{"formula": "hexagonal Mn3Pb", "sg": "P63/mmc", "xc": "MACE-MPA-0 (machine-learned potential)", "volume [Å³ per atom]": 15.1}
{"formula": "α-B", "sg": "R-3m", "xc": "r2SCAN+D4", "volume [Å³ per atom]": 7.2, "expt.": "volume = 7.32 Å³/atom (diffraction)"}